compound & space group & system & functional & remark & ΔHf [eV atom⁻¹] & measured \\
\hline
Sc4SnC2Se & P-6m2 & - & r2SCAN meta-GGA & - & -1.12 & - \\
silver difluoride & I4/mcm & - & r²SCAN+rVV10 & - & -1.32 & AgF2 (Pbca): formation enthalpy -360.1 kJ/mol (at 298 K, from a thermochemical table) \\
Mo4CoNi3Ge4 & Pm & - & r2SCAN meta-GGA & - & -0.16 & - \\
B19 WIr & - & - & DFT (PBEsol) & - & -0.32 & - \\
Ti2ZrMoSe8 & C2/m & ultrathin sheet, 1 layer & r2SCAN meta-GGA & doubtful: it includes the strain energy of another functional's geometry & -1.12 & - \\
Hf3Si2 & P4/mbm & - & BEEF-vdW & doubtful: it includes the strain energy of another functional's geometry & -0.79 & - \\
HfZrCoAs & P2_1/m & - & PET-OMat-S (machine-learned potential) & - & -0.79 & - \\
TaW7 & P-4m2 & - & DFT (PBEsol) & - & 0.06 & - \\